Simulation summary

MoSnTe<sub>4</sub> (space group P-6m2, no. 187)
functional: rVV10
formation enthalpy: -0.02 eV per atom

CdZnSn2O6 (space group R3), -1.5% uniaxial strain along [11-20], other dimensions held
functional: HSE06@PBE
calculated smallest valence-to-conduction band gap at the same k-point: 3.095 eV

Al<sub>5</sub>AuW<sub>2</sub> (space group P4/mmm, no. 123), 15 GPa
functional: PBE
volume per atom: 14.4 Å³/atom

AlBNSb (space group Pmm2, no. 25)
functional: PBEsol
ρ<sub>calc</sub>: 5.021 g/cm^3
nearest-neighbor distance averaged over all atoms: 1.886 Å
lattice parameter a: 2.762 Å
lattice parameter b: 3.791 Å
length of lattice vector c: 5.481 Å
mean Sb-site bond distance (CN = 2): 2.409 Å

ZrHf<sub>3</sub>O<sub>8</sub> (space group Pmm2, no. 25)
functional: HSE06@PBE
calculated E<sub>g</sub>: 6.38 eV

In<sub>5</sub>PAs<sub>2</sub>Sb<sub>2</sub> (space group Cm, no. 8)
functional: LDA
volume per atom: 29.3 Å³/atom

Ca3ZnO4 (space group Pm-3m)
functional: SevenNet-l3i5 (machine-learned potential)
isotropic shear modulus μ (Hill approximation): 69.66 GPa
isotropic Young's modulus in the Voigt–Reuss–Hill (VRH) scheme: 174.5 GPa
C<sub>11</sub>: 210.9 GPa
C<sub>12</sub>: 70.74 GPa
C<sub>44</sub>: 69.38 GPa

AlCs<sub>3</sub>O<sub>3</sub> (space group P2<sub>1</sub>/c, no. 14), shear strain of +4.5% between the [100] and [010] directions
functional: PET-OMat-S (machine-learned potential)
strain-induced change in total energy: 0.783 meV atom⁻¹
τ: 0.176 GPa

Mg2SSe (space group R3m)
functional: HSE06
calculated E<sub>g</sub>: 3.62 eV

NbSbO<sub>5</sub> (space group Cc, no. 9)
functional: SevenNet-l3i5 (machine-learned potential)
bulk modulus K: 114 GPa

Bi4Sb2Te9, sheet
functional: PBEsol
EA: 4.39 eV

NbScSr<sub>2</sub>O<sub>6</sub> (space group Amm2, no. 38)
functional: PBEsol
largest O–ligand distance in the first coordination shell: 2.155 Å

NbTiSr<sub>2</sub>O<sub>6</sub> (space group P4/mmm, no. 123), (001) biaxial strain, ε = -3%
functional: PBE
N(E) within ~0.2 eV of E<sub>F</sub>: 0.191 states/eV per atom
strain-induced change in total energy: 30.48 meV atom⁻¹
⟨σ<sub>∥</sub>⟩ (tension positive): -13.37 GPa

BiTlBr<sub>4</sub> (space group Cmmm, no. 65)
functional: PBEsol
volume per atom: 38.8 Å³/atom

MoWS<sub>4</sub> (space group P-6m2, no. 187), +2.4% equibiaxial strain in (0001), other strain components zero
functional: PBEsol+SOC
calculated smallest valence-to-conduction band gap at the same k-point: 1.070 eV
measured: unstrained Mo0.5W0.5S2 (alloy, 2H, P63/mmc): smallest direct gap 1.94 eV (80 K, reflectance spectroscopy)

MoWTe<sub>4</sub> (space group P-6m2, no. 187), (0001) biaxial strain, ε = +3%
functional: WC
harmonic mean of the directional hole effective masses: 1.075 m₀

ReBC (space group P6<sub>3</sub>mc, no. 186)
functional: PBEsol
remark: doubtful: it includes the strain energy of another functional's geometry
formation enthalpy: 0.15 eV per atom

HgMnBa<sub>2</sub>S<sub>4</sub> (space group P4/mmm, no. 123), spins antiparallel between neighbouring (001) planes
functional: PBE
largest local magnetic moment (spin contribution): 3.714 μB
energy referenced to the solution from a ferromagnetic initial guess: 34.67 meV per Mn atom

willemite-II trisilicon tetranitride, (001) biaxial strain, ε = -1.5%
functional: PW91
volume per atom: 9.6 Å³/atom
measured: unstrained Si3N4 (P63/m): volume 10.42 Å³/atom (diffraction)

MoTaS<sub>4</sub> (space group P-6m2, no. 187)
functional: PBEsol
N(E) within ~0.2 eV of E<sub>F</sub>: 0.390 states/eV per atom

WTiO<sub>5</sub> (space group Pmn2<sub>1</sub>, no. 31), (001) biaxial strain, ε = -0.8%
functional: PBE
lattice parameter a: 3.771 Å
lattice parameter b: 3.908 Å
length of lattice vector c: 12.74 Å
ρ<sub>calc</sub>: 5.513 g/cm^3
nearest-neighbor distance averaged over all atoms: 1.806 Å
shortest O–neighbor distance in the first coordination shell: 1.693 Å

ZnMnTe<sub>2</sub> (space group R-3m, no. 166), ε_[0001] = +0.8%, uniaxial
functional: PBE
N(E) within ~0.2 eV of E<sub>F</sub>: 0.494 states/eV per atom
mean Fermi speed: 4.990 10⁵ m/s
DOS spin polarization near E<sub>F</sub>: 0.26 %
largest local magnetic moment (spin contribution): 3.674 μB

LiNbO3-type magnesium metastannate, 5 GPa
functional: rigid-ion Morse (force field)
enthalpy with the R32 phase taken as zero: -64.91 meV atom⁻¹

GaY<sub>2</sub>SbN<sub>4</sub> (space group P3m1, no. 156), 3 GPa
functional: PBE
N(E) within ~0.2 eV of E<sub>F</sub>: 0.118 states/eV per atom

NbPb2 (space group P6222)
functional: r2SCAN
volume per atom: 23.2 Å³/atom

Sn<sub>2</sub>Fe<sub>3</sub>Mn<sub>3</sub> (space group P-6m2, no. 187)
functional: revTPSS
remark: doubtful: it includes the strain energy of another functional's geometry
formation enthalpy: 0.00 eV per atom

AlInNSb (space group Pmm2, no. 25)
functional: SCAN
N(E) within ~0.2 eV of E<sub>F</sub>: 0.271 states/eV per atom

CdMn3Se4 (space group P-3m1), at 1.5 GPa
functional: PBE
lattice parameter a: 3.842 Å
length of lattice vector c: 12.58 Å
ρ<sub>calc</sub>: 6.124 g/cm^3
nearest-neighbor distance averaged over all atoms: 2.702 Å
mean Se-site bond distance (CN = 6): 2.720 Å

PdIrGe (space group P4/nmm, no. 129)
functional: rSCAN
formation enthalpy: -0.26 eV per atom

GaAlSb2 (space group P-4m2)
functional: PBE+D3(BJ)
volume per atom: 28.9 Å³/atom

L11 CuNi (space group R-3m, no. 166), ε_[1-100] = -1.6%, uniaxial
functional: LDA
remark: doubtful
N(E) within ~0.2 eV of E<sub>F</sub>: 0.788 states/eV per atom
uniaxial normal stress (compression negative): -4.307 GPa

Ta<sub>3</sub>LuO<sub>9</sub> (space group P2<sub>1</sub>/m, no. 11), (100) biaxial strain, ε = -0.75%
functional: LAK
calculated E<sub>g</sub>: 4.21 eV